- Ti<sub>3</sub>Tc<sub>2</sub>Tl (P4/mmm): r²SCAN ΔE<sub>f</sub> -0.41 eV atom⁻¹
- RbAg<sub>3</sub>Te<sub>2</sub> (C2/m): DD-RSH-CAM with spin-orbit coupling calculated VBM–CBM gap 1.16 eV
- Ca<sub>3</sub>La<sub>3</sub>(BO<sub>3</sub>)<sub>5</sub> (P6<sub>3</sub>mc): r²SCAN atomic volume 11.8 Å^3/atom [expt.: volume = 11.81 Å³/atom (293 K, diffraction)]
- Pb<sub>7</sub>Ni<sub>8</sub>FeI<sub>8</sub>O<sub>48</sub> (P1): r²SCAN (remark: the magnetic order is undecided) maximum on-site magnetic moment 3.88 Bohr magnetons, saturation magnetization 0.00 T, min(E<sub>non</sub>-FM) − E<sub>FM</sub> -24 meV per magnetic atom